{"formula": "MoMn3S8", "sg": "No. 166", "xc": "r²SCAN+rVV10", "net magnetic moment [μB per atom]": 0.92}
{"formula": "MnNiIrPt", "sg": "Pmmm", "case": "on the lattice of VNiIrPt", "xc": "HISS", "net magnetic moment [μB per atom]": 1.60}
{"formula": "CoIr2Ru2", "sg": "No. 71", "xc": "rMS-RPBEl", "net magnetic moment [μB per atom]": 0.24}
{"formula": "FeMnB2", "sg": "No. 38", "case": "+4.5% biaxial strain in the (001) plane", "xc": "HISS", "net magnetic moment [μB per atom]": 1.46, "observed": "unstrained FeMnB2 (alloy, Pnma): saturation moment per atom = 0.6816 μB (magnetometry)"}
{"formula": "paramontroseite VO2", "case": "+2% biaxial strain in the (001) plane", "xc": "PBEsol", "net magnetic moment [μB per atom]": 0.33}
{"formula": "Zn4FeMn", "sg": "No. 123", "xc": "HSEsol", "net magnetic moment [μB per atom]": 1.14}
{"formula": "Mn4Co3Fe", "sg": "No. 229", "xc": "LDA", "net magnetic moment [μB per atom]": 1.87}
{"formula": "Sn2Mn3VC2", "sg": "No. 156", "xc": "LDA", "net magnetic moment [μB per atom]": 0.74}
{"formula": "CoRhRu2", "sg": "No. 10", "case": "on the lattice of Ru2RhPt", "xc": "PBEsol", "net magnetic moment [μB per atom]": 0.25}
{"formula": "Cu3BaO4", "sg": "No. 65", "case": "+3% biaxial strain in the (010) plane", "xc": "BEEF-vdW", "net magnetic moment [μB per atom]": 0.09}
{"formula": "Zn6CuMn", "sg": "No. 123", "xc": "r²SCAN+rVV10", "net magnetic moment [μB per atom]": 0.42}
{"formula": "A-type Gd2O3", "case": "+1.12% shear strain between [1-100] and [0001]", "xc": "HSE06", "net magnetic moment [μB per atom]": 2.80}
{"formula": "Cu4Ti3", "sg": "No. 139", "case": "-0.5% uniaxial strain along [001]", "xc": "PBEsol", "net magnetic moment [μB per atom]": 0.05}
{"formula": "Mn2La2O3Se2", "sg": "No. 139", "xc": "WC", "net magnetic moment [μB per atom]": 0.00}
{"formula": "RuCrZrTi", "sg": "No. 99", "xc": "r2SCAN", "net magnetic moment [μB per atom]": 0.42}
{"formula": "Mn2Sr2OTe2F2", "sg": "No. 139", "xc": "PBEsol", "net magnetic moment [μB per atom]": 0.00}
{"formula": "full-Heusler AlFeCo2", "xc": "r²SCAN+rVV10", "net magnetic moment [μB per atom]": 1.25, "observed": "saturation moment per atom = 1.3 μB (Heusler)"}
{"formula": "full-Heusler Co2TiSi", "xc": "PBEsol", "net magnetic moment [μB per atom]": 0.49, "observed": "saturation moment per atom = 0.49 μB (L2_1 Heusler, 5 K, SQUID magnetometry)"}
{"formula": "CuPt3Mn2", "sg": "No. 123", "xc": "BEEF-vdW", "net magnetic moment [μB per atom]": 0.00}
{"formula": "TaWVO6", "sg": "No. 102", "xc": "r2SCAN", "remark": "not the ground state", "net magnetic moment [μB per atom]": 0.21}
{"formula": "CoFe5Te6", "sg": "No. 148", "xc": "PBEsol", "remark": "doubtful", "net magnetic moment [μB per atom]": 0.51}
{"formula": "RuRbF6", "sg": "No. 166", "xc": "r²SCAN+SOC", "net magnetic moment [μB per atom]": 0.37}
{"formula": "Zn2MnBa2As2O2", "sg": "No. 139", "case": "+0.5% biaxial strain in the (001) plane", "xc": "HSE06", "net magnetic moment [μB per atom]": 0.55}
{"formula": "L10 MnPt", "case": "+1.6% uniaxial strain along [001], other dimensions held", "xc": "r2SCAN", "net magnetic moment [μB per atom]": 0.00}
{"formula": "Ni3Ir2Co4", "sg": "No. 12", "xc": "vdW-DF2", "net magnetic moment [μB per atom]": 1.07}
{"formula": "Ti2Te", "sg": "No. 194", "case": "on the lattice of Pt2Te", "xc": "HSE06", "net magnetic moment [μB per atom]": 0.72}
{"formula": "Ga3Ni3Ru2FeMn3", "sg": "No. 44", "xc": "PBEsol", "net magnetic moment [μB per atom]": 1.00}
{"formula": "hexagonal InFeO3", "sg": "P63/mmc", "case": "at 9 GPa", "xc": "WC", "remark": "not the ground state", "net magnetic moment [μB per atom]": 0.88}
{"formula": "MnCaAs", "sg": "No. 129", "case": "on the lattice of BaMnAs", "xc": "r²SCAN+D3(BJ)", "remark": "doubtful: it relaxed to a cell whose proportions differ from the given one's by over 8%", "net magnetic moment [μB per atom]": 1.35}
{"formula": "ZnRhF6", "sg": "R-3", "case": "+0.8% biaxial strain in the (0001) plane", "xc": "PBEsol", "net magnetic moment [μB per atom]": 0.12}
{"formula": "Co2La2GeSi", "sg": "No. 99", "xc": "PBEsol+SOC", "net magnetic moment [μB per atom]": 0.14}
{"formula": "ThCr2Si2-type Ir2GdSi2", "case": "+2% biaxial strain in the (001) plane", "xc": "HSE06", "net magnetic moment [μB per atom]": 0.00}